At the PBEsol level, CuAu-ordered AlGaAs2 shows a mass density of 4.486 g/cc, an average distance from each atom to its closest neighbor of 2.456 Å, a Ga–neighbour distance averaged over the 4 closest atoms of 2.456 Å and an Al–neighbour distance averaged over the 4 closest atoms of 2.456 Å.

At the PBEsol level, MoPdSi2 (P4/mmm) shows a mass density of 7.817 g/cc, an average distance from each atom to its closest neighbor of 2.587 Å, a lattice parameter a of 3.070 Å, a c-axis length of 5.828 Å and an avg. NN distance at the Mo site (8 neighbors) of 2.558 Å.

At the PBEsol level, B2 YZn (+1.5% strain applied along the [001] axis) shows a mass density of 5.846 g/cc, an average distance from each atom to its closest neighbor of 3.054 Å, a shortest Y nearest-neighbour distance of 3.054 Å, a longest Y bond length in the first coordination shell of 3.054 Å and an average strain perpendicular to the loading direction of -0.564 %.

At the PBEsol level, L12 InPt3 shows a mass density of 18.26 g/cc, an average distance from each atom to its closest neighbor of 2.823 Å, a lattice parameter a of 3.993 Å and an avg. NN distance at the In site (12 neighbors) of 2.823 Å. Measurements on it find a density of 18.33 g/cm³ (yixunite, given as specific gravity) and a = 3.988 Å (diffraction).

At the PBEsol level, TiNbMo2 (P2/m) shows a mass density of 8.710 g/cc, an average distance from each atom to its closest neighbor of 2.703 Å, a lattice parameter a of 2.794 Å, a b of 4.380 Å, a c-axis length of 5.254 Å and a lattice angle β of the conventional cell of 99.40 deg.

At the r2SCAN level, NaNbN2 (R-3m) shows a mass density of 5.031 g/cc, an average distance from each atom to its closest neighbor of 2.204 Å, a lattice parameter a of 3.125 Å, a c-axis length of 16.85 Å and an avg. NN distance at the Nb site (6 neighbors) of 2.109 Å. Experiment gives it a = 3.144, c = 16.942 Å (single crystal, single-crystal diffraction).

According to r2SCAN, PtCu2Al (Fm-3m) has a mass density of 11.08 g/cc, an average distance from each atom to its closest neighbor of 2.571 Å, a lattice parameter a of 5.937 Å and an avg. NN distance at the Pt site (8 neighbors) of 2.571 Å.

At the r2SCAN level, TaMo2Pt (P42/mmc) shows a mass density of 14.68 g/cc, an average distance from each atom to its closest neighbor of 2.585 Å, a lattice parameter a of 5.013 Å, a c-axis length of 5.112 Å and an avg. NN distance at the Ta site (14 neighbors) of 2.927 Å.